Simulation summary

Crystal & Space group & System & Functional & Electron affinity [eV] & expt. \\
\hline
In2AlP2As & P3m1 & (11-20) surface, 6.2 Å film & GGA-PBE & 4.6 & - \\
Ge5Si3C2 & Cm & (010) surface, 7.3 Å film & GGA-PBE & 4.5 & - \\
CaZn$_{2}$As$_{2}$ (10$\bar{1}$1) surface & P$\bar{3}$m1, #164 & d$_{slab}$ = 6.4 Å & GGA-PBE & 3.8 & - \\
α-SnSe & - & 2D sheet, 3-layer stack & SCAN & 3.6 & SnSe (orthorhombic (GeS-type, Pnma)): electron affinity 4.03 eV ((100) face, photoemission plus optical absorption) \\
wurtzite CdS & P63mc & (11-20) surface, 4.1 Å film & HSE06@PBE & 3.5 & CdS (P63mc): electron affinity 4.5 eV (n-type) \\
In$_{3}$GaAlP$_{5}$ (010) surface & Imm2, #44 & d$_{slab}$ = 4.0 Å & GGA-PBEsol & 3.8 & - \\
brookite TiO$_{2}$ (010) surface & Pbca, #61 & d$_{slab}$ = 9.2 Å & r²SCAN & 5.3 & TiO2 (phase not stated): electron affinity 4.2 eV (approximate, solar cell photoanode) \\
ordered Mg$_{0.5}$Cd$_{0.5}$Cl$_{2}$ & C2/m, No. 12 & two-dimensional (2D) nanosheet, N = 2 layers & PBE+D3 & 3.8 & - \\